First-principles data

We ran DFT (PBEsol) on MnHgSSe (space group P3m1) (remark: doubtful) and found that its D(E) averaged from about 0.2 eV below to about 0.2 eV above E_F is 0.074 states/eV per atom and its spin polarization around the Fermi energy is 24.21 %.
We ran PBE0@PBE on the (0001) surface of GaP (space group R-3m) (6.4 Å film) and found that its VBM depth below vacuum is 5.69 eV. In the lab, GaP (F-43m) shows an ionisation energy of 5.83 eV (photothreshold).
We ran MACE-MPA-0 (machine-learned potential) on ReMoSbS2 (space group Pm) and found that its arithmetic mean of the Voigt and Reuss shear moduli is 49.24 GPa, its E_Hill is 122.8 GPa, its highest Gamma-point phonon wavenumber of the calculated cell is 375.4 cm-1, its ΔE_mix vs. P21/m Mo2SbS2 and P21/m Re2SbS2 is -13.09 meV per atom, its ν_H is 0.247 and its longitudinal sound speed in the polycrystalline material is 4.213 km/s.
When a neutral Li interstitial in LiMnO2 (space group P2/c) (32-atom cell) is calculated with hybrid DFT (HSE06) (remark: doubtful), the total magnetic moment per cell is 1 Bohr magnetons.
When the (11-20) surface of AgAuIn2O4 (space group P-6m2) (8.2 Å film) is calculated with DFT (r2SCAN) (remark: doubtful: it includes the strain energy of another functional's geometry), the specific surface energy is 1.04 J m-2.
When a neutral Y-on-Sc antisite (site 2 of 3) in YSc5N6 (space group P2/m) (24-atom cell) is calculated with BLYP, the calculated HOMO-LUMO gap is 0.104 eV.
When Nb substituting for Ti in TiSi (space group Cmmm) (1 in 16) is calculated with DFT (PBE), the length of lattice vector a is 3.620 Å, the b is 4.272 Å, the lattice constant c is 3.809 Å, the mean dopant–neighbour distance over the 12 closest atoms is 2.788 Å and the change in cell volume per atom is 0.818 %.
When neutral aluminum on the copper site (site 2 of 2) in Cu3Al (space group P4/mmm) (calculated in a cell of 32 atoms) is calculated with DFT (PBE), the D(E) averaged from about 0.4 eV below to about 0.4 eV above E_F is 0.297 states/eV per atom.
When ordered AlSb0.5As0.5 (space group P-4m2) is calculated with DFT (PBEsol), the highest Gamma-point phonon wavenumber of the calculated cell is 366.0 cm-1 and the ΔE_mix vs. F-43m AlAs and F-43m AlSb is 33.42 meV per atom.
When ordered Mg0.4Cd0.2Hg0.4S (space group I-4m2) is calculated with SevenNet-l3i5+D3(BJ) (machine-learned potential), the lowest zone-centre optic mode frequency (negative when imaginary) is 22.85 cm-1.
When the (010) surface of HfTiSi2 (space group P21/m) (3.7 Å film) is calculated with optB88-vdW (remark: doubtful: it includes the strain energy of another functional's geometry), the specific surface energy is 2.01 J m-2.
When a freestanding sheet of Sc2BiSbSe4Te2 (space group Cm) (2 layers thick) is calculated with PBE+D3(BJ) (remark: doubtful), the E_vac − E_F is 3.21 eV.
We ran DFT (r2SCAN) on ordered Al0.25Ga0.75H3 (space group R-3m) and found that its ΔE_mix vs. Fd-3m AlH3 and Fd-3m GaH3 is 9.234 meV per atom.
We ran PET-OMat-S (machine-learned potential) on ordered Mg0.2Zn0.8Te (space group R3m) and found that its B_0 is 39 GPa.
We ran DFT (LDA) on the (311) surface of CaF2 (space group Fm-3m) (9.7 Å film) and found that its VBM depth below vacuum is 7.73 eV. When CaF2 (Fm-3m) is measured, the ionisation energy is 11.96 eV (printed as work function, counted from valence band top).
We ran DFT (PBEsol) on a (001) film of ScSb (about 12 Å thick, with Al for the outermost Sc) and found that its D(E) averaged from about 0.2 eV below to about 0.2 eV above E_F is 0.425 states/eV per atom.
When the (010) surface of MgMnS2 (space group Cm) (3.6 Å film) is calculated with DFT (PBE) (remark: not the ground state), the maximum spin magnetic moment on a single atom is 4.153 Bohr magnetons.
When beta-niobium subnitride is calculated with RPBE (remark: doubtful: it includes the strain energy of another functional's geometry), the formation energy from the elements is -0.83 eV/atom. When Nb2N (P-31m) is measured, the formation enthalpy is -255.6 kJ/mol (298.15 K, combustion bomb calorimetry).
When GeSi9 (space group R3m) is calculated with PET-OMAD-S (machine-learned potential), the B_0 is 86 GPa.
When ZrTi2N3 (10-10) (space group P-3m1) (film thickness 8.0 Å) is calculated with PET-OMat-S (machine-learned potential), the specific surface energy is 2.42 J m-2.
When MnNiS2 (10-10) (space group R-3m) (film thickness 5.8 Å) is calculated with DFT (LDA) (remark: doubtful), the E_vac − E_F is 5.33 eV.
When w-boron nitride (11-20) (space group P6_3mc) (film thickness 8.9 Å) is calculated with HSE06@PBE, the calculated electronic band gap is 5.30 eV. Experimentally, bulk BN (phase not stated) has a band gap of 5.8 eV (298 K).
We ran DFT (r2SCAN) on the neutral silicon self-interstitial in ordered Sn0.25Ge0.125Si0.625 (space group Pm) (calculated in a cell of 32 atoms) and found that its calculated HOMO-LUMO gap is 0.000 eV.
We ran DFT (PBEsol) on a (0 1 0)-oriented surface of Ge2Sb2Te5 (GST225) (space group Cm) (film thickness 9.0 Å) and found that its specific surface energy is 0.28 J m-2.